First-principles data

When GaHf<sub>2</sub>TaO<sub>8</sub> (space group Imm2) is calculated with derived from the study of a defect (r2SCAN, against HSE06's band edges), and from the study of self-trapping (r2SCAN, with the carrier's self-interaction removed), the energy cost of replacing a hole with a proton is -1.54 eV.
We ran HSE06 hybrid DFT on Ag3AsS3 (space group R3c) and found that its computed E<sub>g</sub>^dir is 2.47 eV and its computed E<sub>gap</sub> with SO coupling is 1.89 eV. As measured, it has a smallest direct gap of 2.17 eV (optical absorption) and a band gap of 2.0 eV (approximate).
We ran HSE06 hybrid DFT on In<sub>2</sub>AlP<sub>3</sub> (space group I-4m2) and found that its computed energy gap is 2.10 eV.
When Lu<sub>7</sub>MgAl<sub>7</sub>SiO<sub>24</sub> (space group P1) is calculated with r2SCAN meta-GGA, the bulk modulus is 221 GPa.
When NaCu<sub>4</sub>O<sub>5</sub> (space group I4/m) (no spin) is calculated with r2SCAN meta-GGA, the calculated density is 5.83 g/cm3, the cohesive energy is 3.86 eV/atom and the DOS at the Fermi level is 0.536 per eV per atom.
When Ba4Rh6O19 (space group I23) is calculated with r2SCAN meta-GGA (remark: the magnetic order is undecided), the net magnetization is 0.41 μB/atom.
When La<sub>2</sub>Pt<sub>4</sub>In<sub>3</sub> (space group Cmce) is calculated with r2SCAN meta-GGA, the mean atomic volume is 21.6 Å^3/atom.
When Ca<sub>2</sub>NiHfO<sub>6</sub> (space group P2<sub>1</sub>/c) is calculated with r2SCAN meta-GGA, the calculated density is 6.11 g/cm3, the formation energy with respect to competing phases is 51 meV/atom and the cohesive energy is 5.96 eV/atom.
When In<sub>3</sub>N (space group Pm-3m) is calculated with r2SCAN meta-GGA, the calculated density is 5.62 g/cm3, the formation energy with respect to competing phases is 844 meV/atom, the cohesive energy is 2.20 eV/atom and the DOS at the Fermi level is 0.51 per eV per atom.
When NaMg2Nb3WRu (space group P4/nmm) is calculated with r2SCAN meta-GGA, the formation energy per atom is -0.09 eV/atom.
We ran r2SCAN0 on Ba<sub>26</sub>YPO<sub>26</sub> (space group Fm-3m) and found that its calculated density is 6.00 g/cm3 and its formation energy with respect to competing phases is 39 meV/atom.
When the (011) surface of LiSbO3 (space group Pnna) is calculated with r2SCAN meta-GGA, the specific surface energy is 1.13 J/m2.
We ran r2SCAN meta-GGA on a neutral O vacancy in ZrSm2PbO7 (space group P2/c) (remark: 4f moments left out) and found that its change in net magnetic moment per vacancy is 0.00 μB.
We ran r2SCAN meta-GGA on Zn4HfTe6 (space group P-3m1) and found that its bulk modulus is 24 GPa.
We ran r2SCAN+rVV10 on Mo3Te4 (space group R-3) and found that its calculated density is 7.40 g/cm3, its formation energy with respect to competing phases is -29 meV/atom, its cohesive energy is 4.29 eV/atom and its DOS at the Fermi level is 0.37 per eV per atom.
When r-BS (space group R-3m) (scheme: MBD-FI, parts: layers) is calculated with HSE06+MBD-FI, the exfoliation energy E<sub>exf</sub> from HSE06 with the MBD-FI dispersion correction is 12.3 meV/Å².
When SnNb<sub>7</sub>V<sub>7</sub>SiO<sub>32</sub> (space group P1) is calculated with r2SCAN+U (remark: the magnetic order is undecided), the net magnetization is 0.00 μB/atom.
When V2P4S13 (space group P-1) is calculated with r2SCAN+rVV10, the calculated density is 2.41 g/cm3, the formation energy with respect to competing phases is -14 meV/atom and the cohesive energy is 3.89 eV/atom.
When AuCrO2 (space group R-3m) is calculated with r2SCAN meta-GGA, the formation energy per atom is -1.59 eV/atom.
When Y<sub>2</sub>AlN<sub>3</sub> (space group Pnma) is calculated with r2SCAN meta-GGA, the shear modulus of elasticity is 92 GPa and the modulus of elasticity in tension is 225 GPa.
When Na<sub>4</sub>Al<sub>3</sub>HSi<sub>3</sub>O<sub>14</sub> (space group Cc) is calculated with r2SCAN meta-GGA, the self-trapping energy for holes is 1.75 eV and the single-particle level of the hole polaron measured from the VBM is 3.58 eV.
We ran r2SCAN meta-GGA on Fe<sub>3</sub>GaB<sub>4</sub> (space group Pmmm) and found that its formation energy per atom is -0.08 eV/atom.
When SnTe (space group Pnma) (elements: metals) is calculated with r2SCAN meta-GGA, the minimum site-exchange energy of two unlike atoms is 2.09 eV.
We ran r2SCAN+rVV10 on the (001) surface of Bi4Cu4O4S5 (space group I4/mmm) and found that its WF is 6.34 eV.
We ran r2SCAN meta-GGA on Ti<sub>5</sub>Ge<sub>4</sub> (space group P6<sub>3</sub>/mcm) and found that its net magnetization is 0.00 μB/atom.
When the (11-26) surface of Zr4W3Mo3Re2 (space group R-3m) is calculated with r2SCAN meta-GGA, the specific surface energy is 2.99 J/m2.
When MgPd2In (space group I4/mmm) is calculated with r2SCAN meta-GGA, the bulk modulus is 122 GPa.
We ran HSE06 hybrid DFT on ordered Ba<sub>0.5</sub>Sr<sub>0.5</sub>PbO<sub>3</sub> (space group Pmn2<sub>1</sub>) and found that its computed energy gap is 1.04 eV.
When Ru<sub>3</sub>Pt (space group P-3m1) is calculated with r2SCAN meta-GGA, the calculated density is 14.83 g/cm3, the formation energy with respect to competing phases is 41 meV/atom, the cohesive energy is 6.12 eV/atom and the DOS at the Fermi level is 1.01 per eV per atom.
When HfWSi (space group Pnma) is calculated with r2SCAN meta-GGA, the calculated density is 13.15 g/cm3, the formation energy with respect to competing phases is -34 meV/atom, the cohesive energy is 6.99 eV/atom and the DOS at the Fermi level is 0.36 per eV per atom.
When Cu2W2O7 (space group P-1) is calculated with HSE06 hybrid DFT, the computed energy gap is 2.36 eV.
When MgSi<sub>2</sub>O<sub>5</sub> (space group Pnna) is calculated with r2SCAN meta-GGA, the mean atomic volume is 14.4 Å^3/atom.